Computed values

DFT-PBEsol gives a sheet of CrAsSe4 (-1.5% biaxial strain in its plane) an electron work function of 5.34 eV.

PW91 gives a two-dimensional crystal of AgP2BiSe6 (remark: doubtful) an electron affinity χ of 4.34 eV.

HSE06@PBE gives a two-dimensional crystal of HfSSe an ionization energy of 6.29 eV.

PBE+D3(BJ) gives PbSnP2 (R3m) a volume of 30.5 Å³ per atom.

DFT-PBE gives Fe2IrB2 (Pnnm, No. 58) a lattice constant a of 7.165 Å, a cell parameter along the b axis of 9.359 Å and a cell parameter along the c axis of 2.869 Å.

DFT-PBEsol predicts that TaNbP2 (Pmm2, No. 25) (uniaxially strained by -2% along [010]) has a lattice constant a of 3.339 Å, a cell parameter along the b axis of 3.249 Å, a cell parameter along the c axis of 11.35 Å, a ρ of 9.056 g/cc, an average nearest-neighbor distance of 2.508 Å and a shortest bond length from Nb to its first coordination sphere of 2.504 Å.

DFT-HSE06 gives a two-dimensional crystal of VBr3 a calculated energy band gap of 2.30 eV.

DFT (LDA) gives rhombohedral NaAsF6 (R-3) a volume of 11.1 Å³ per atom.

SevenNet-l3i5 (machine-learned potential) predicts that CaF2-type NiSi2 (applied [001]–[110] shear of +0.75%) has a strain energy per atom of 0.055 meV atom⁻¹ and a stress in shear of 0.174 GPa.

GLLB-SC predicts that SnHf3O8 (P3m1, No. 156) ((10-10) plane strained biaxially by -3%) has a calculated energy band gap of 7.58 eV.

DFT-HSE06 predicts that a two-dimensional crystal of WSeTe (remark: doubtful) has an ionization energy of 5.67 eV.

CHGNet 0.3.0 (machine-learned potential) predicts that WMo2 (Fmmm, No. 69) ((100) plane strained biaxially by +1%) has a strain energy per atom of 3.000 meV atom⁻¹ and a mean in-plane stress (negative in compression) of 2.848 GPa.

PET-OMAD-S (machine-learned potential) predicts that Ge2Bi2Te5 (R3m, No. 160) (remark: doubtful: it includes the strain energy of another functional's geometry) has an E_f of -0.14 eV per atom. As measured, Ge2Bi2Te5 (P-3m1) has a formation enthalpy of -210 kJ/mol (powder, 298 K, EMF of concentration cells).

DFT-HSE06 gives MgCoGeO4 (Imma, No. 74) ((010) plane strained biaxially by +1%) a magnetization M of 0.00 μ_B/atom.

DFT-PBE gives HfTiO4 (P-4m2, No. 115) a ρ of 7.515 g/cc, an average nearest-neighbor distance of 1.985 Å, a lattice constant a of 3.501 Å, a cell parameter along the c axis of 5.234 Å and an O-site bond length averaged over the 2 nearest neighbours of 1.985 Å. When HfTiO4 (Pbcn) is measured, the density is 7.21 g/cm³.

DFT (LDA) gives FeCo3 (Pmmm) a magnetization M of 1.68 μ_B/atom.

GFN1-xTB (tight binding) gives TiO2 (Fd-3m) (+2.25% biaxial strain in the (001) plane) a calculated E_g (direct) of 3.103 eV. Experimentally, unstrained TiO2 (anatase, I41/amd) has a smallest direct gap of 3.98 eV (experiment quoted from earlier work).

DFT-PBE predicts that ZnWO3 (C2/m, No. 12) has a shear modulus (VRH average) of 48.89 GPa, a VRH-averaged elastic modulus E of 132.8 GPa, a Poisson's ratio (Voigt–Reuss–Hill average) of 0.358, a longitudinal sound velocity v_l (polycrystalline) of 5.116 km/s, a S-wave velocity of the polycrystalline material of 2.404 km/s and a Debye temperature Θ_D from the average sound velocity of 355.2 K.

DFT-PBEsol predicts that CdZnO2 (P3m1) (-0.75% uniaxial strain along [0001]) has a strain energy per atom of 0.277 meV atom⁻¹ and a uniaxial stress σ (positive in tension) of -0.801 GPa.

DFT (LDA) gives YSc3AlInN6 (Pmm2, No. 25) (uniaxially strained by +1.6% along [100]) (remark: doubtful) a hole conductivity effective mass (directional harmonic mean) of 0.461 m₀.

DFT-r2SCAN gives Sc5InN6 (P2/m, No. 10) ((001) plane strained biaxially by +0.8%) a hole conductivity effective mass (directional harmonic mean) of 0.483 m₀, a strain energy per atom of 2.234 meV atom⁻¹ and a mean in-plane stress (negative in compression) of 3.804 GPa.

PBE+D3(BJ) gives VSnS4 (P-3m1, No. 164) (uniaxially strained by -0.5% along [1-100]) a lattice constant a of 3.464 Å, a cell parameter along the c axis of 11.26 Å, a ρ of 4.212 g/cc, an average nearest-neighbor distance of 2.467 Å, a shortest bond length from V to its first coordination sphere of 2.406 Å and a maximum first-shell V–neighbour separation r_max of 2.412 Å.

MACE-MPA-0+D3(BJ) (machine-learned potential) predicts that CdMg2As2 (P-3m1, No. 164) has a lowest ω_opt(Γ) (< 0 if imaginary) of 58.50 cm-1.

DFT-r2SCAN predicts that CdP4 (P41212, No. 92) has an average electron effective mass of 0.88 m₀.